DFT results

When Pb<sub>5</sub>Sb<sub>2</sub>OTe in No. 123 is calculated with DFT-PBEsol (remark: without LO-TO splitting), the ω<sub>max</sub>(Γ) is 184 cm⁻¹.
We ran DFT-r2SCAN on CsCO<sub>3</sub> in No. 167 (remark: without LO-TO splitting) and found that its ω<sub>max</sub>(Γ) is 1436 cm⁻¹.
We ran MACE-MPA-0 (machine-learned potential) on HfGe2 in Cmcm (remark: without LO-TO splitting) and found that its ω<sub>max</sub>(Γ) is 216 cm⁻¹.
When Ba<sub>3</sub>Zn<sub>2</sub>P<sub>4</sub> in No. 12 is calculated with DFT-r2SCAN (remark: without LO-TO splitting), the ω<sub>max</sub>(Γ) is 414 cm⁻¹.
When MoPt2-type VNi<sub>2</sub> (-2.4% biaxial strain in the (001) plane) is calculated with DFT-HSE06 (remark: without LO-TO splitting), the ω<sub>max</sub>(Γ) is 302 cm⁻¹.
When Co<sub>8</sub>N in No. 225 is calculated with MACE-MPA-0 (machine-learned potential) (remark: without LO-TO splitting), the ω<sub>max</sub>(Γ) is 519 cm⁻¹.
We ran DFT-r2SCAN on Li2UO4 in I4/mmm (remark: without LO-TO splitting) and found that its ω<sub>max</sub>(Γ) is 773 cm⁻¹.
When TaAs<sub>2</sub> in No. 129 is calculated with PET-OMAD-S (machine-learned potential) (remark: without LO-TO splitting), the ω<sub>max</sub>(Γ) is 271 cm⁻¹. Experimentally, TaAs2 (C2/m) has a highest zone-centre phonon of 286 cm⁻¹ (by Raman scattering, on a single crystal).
We ran PET-MAD-S 1.6 (machine-learned potential) on Ga<sub>3</sub>AlBP<sub>5</sub> in No. 44 (remark: without LO-TO splitting) and found that its ω<sub>max</sub>(Γ) is 646 cm⁻¹.
We ran DFT-PBEsol on ordered In<sub>0.6</sub>Al<sub>0.4</sub>Sb in No. 160 (remark: without LO-TO splitting) and found that its ω<sub>max</sub>(Γ) is 312 cm⁻¹.
When InAl<sub>2</sub>As<sub>2</sub>Sb in No. 6 (on the lattice of GaAl2As2Sb) is calculated with DFT-HSE06 (remark: without LO-TO splitting), the ω<sub>max</sub>(Γ) is 386 cm⁻¹.
When K2La2SSe3 in P3m1 is calculated with DFT-r2SCAN (remark: without LO-TO splitting), the ω<sub>max</sub>(Γ) is 238 cm⁻¹.
We ran DFT-HSE06 on B2 RhAl (-2% uniaxial strain along [110]) (remark: without LO-TO splitting) and found that its ω<sub>max</sub>(Γ) is 309 cm⁻¹.
We ran DFT-PBEsol on BeCd3S4 in P-43m (+0.5% biaxial strain in the (001) plane) (remark: without LO-TO splitting) and found that its ω<sub>max</sub>(Γ) is 473 cm⁻¹.
When V<sub>2</sub>CuS<sub>4</sub> in No. 44 (at 20 GPa) is calculated with MACE-MPA-0 (machine-learned potential) (remark: without LO-TO splitting), the ω<sub>max</sub>(Γ) is 449 cm⁻¹.
When SrW<sub>2</sub>O<sub>6</sub> in No. 12 is calculated with DFT-r2SCAN (remark: without LO-TO splitting), the ω<sub>max</sub>(Γ) is 778 cm⁻¹.